r2SCAN meta-GGA predicts that Cr2Rb2O7 (C2/c) has a shear modulus of 9 GPa and a Young's modulus of 24 GPa.

r²SCAN+rVV10 predicts that a (101)-oriented BaSb2Te4 surface (Pnma) has an ionization potential of 5.02 eV.

r2SCAN meta-GGA predicts that LaGe3 (Cmcm) has a net moment of 0.00 μB per atom.

RPBE gives a (001)-oriented Ir4GeSb3 surface (P21/m) (slab: large) an adsorption energy of H by RPBE of -0.40 eV, an adsorption energy of S by RPBE of -0.30 eV and an adsorption energy of H less that of S by RPBE of -0.10 eV.

r2SCAN meta-GGA gives PtTa2S6 (P-3m1) (remark: the magnetic order is undecided) a net moment of 0.16 μB per atom.

r2SCAN meta-GGA gives MoO3 (P21) an energy of formation of -2.05 eV per atom. Experimentally, MoO3 (Pnma) has a formation enthalpy of -745.3 kJ/mol, or -1.931 eV/atom (298 K, Kubaschewski thermochemical tables).

r2SCAN meta-GGA gives the (0001) surface of AgHgAl (P-3m1) a work function of 4.46 eV.

G0W0@r²SCAN gives TiP2O7 (P21/c) a theoretical band gap by G0W0 of 5.77 eV.

r²SCAN+U predicts that InNi7Ag23KF48 (P-1) has a volume of 13.6 Å³ per atom.

r2SCAN meta-GGA predicts that Ni12Cu2Al13Ge2 (P-3m1) has a volume of 12.3 Å³ per atom.

r²SCAN+rVV10 predicts that BaSn30MoSe32 (P1) has a theoretical band gap of 0.22 eV.

HSE06 hybrid DFT gives HfSc2O5 (Cmcm) a theoretical band gap of 6.58 eV.

HSE06 hybrid DFT gives MgBe2S3 (Cc) a volume of 16.8 Å³ per atom.

r2SCAN meta-GGA predicts that Ga8Mg3As10 (P3m1) has a net moment of 0.00 μB per atom.

r2SCAN meta-GGA predicts that V3ON3 (I-4) has an energy of formation of -1.42 eV per atom.

r2SCAN meta-GGA predicts that Mg2Na4SiAs4 (I-42m) has a shear modulus of 16 GPa and a Young's modulus of 42 GPa.

r2SCAN meta-GGA gives a (11-20)-oriented Os3ReTa3Lu surface (R-3m) a surface energy of 2.56 J/m².

r2SCAN meta-GGA gives ZnGeP2 (P-4m2) an energy of formation of -0.26 eV per atom. In experiments on ZnGeP2 (I-42d), the formation enthalpy is -96.7 kJ/mol.

DFT-LDA gives Nb9K4O16 (Fmm2) a volume of 13.1 Å³ per atom.

r2SCAN meta-GGA gives CaSO3 (P21/c) a theoretical band gap of 3.91 eV.

r²SCAN+D4 predicts that ZrTe2 (P63mc) has a net moment of 0.00 μB per atom.

HSE06 hybrid DFT gives CsRbSH2Se (P21/m) a theoretical least direct gap of 3.90 eV and a theoretical band gap with spin-orbit coupling of 3.83 eV.

r²SCAN+rVV10 gives a (310)-oriented PbSr3Se4 surface (Pm-3m) a surface energy of 0.63 J/m².

r²SCAN+rVV10 predicts that CaAs2O6 (P-31m) has a density-of-states mass of the electrons of 0.48 mₑ, a density-of-states mass of the holes of 17.35 mₑ, an electrons' least distance to the next band, among the states near their edge of 1.61 eV, an electron mass in the lightest direction of 0.43 mₑ, an electron mass in the heaviest direction of 0.66 mₑ and a distance from the electrons' edge to the other spin's of 0.00 eV.